Experimentally, GaN (P63mc) has a volume of 11.52 Å³/atom (diffraction).
Q: What does DFT-PBEsol give for rock-salt GaN (Fm-3m)?
A: The cell volume per atom is 9.4 Å^3/atom.

Task: estimate the DFT-PBEsol result for Cu2ZnSnO4 (P-3m1) (-1.5% biaxial strain in the (0001) plane).
Answer: cell volume per atom 12.7 Å^3/atom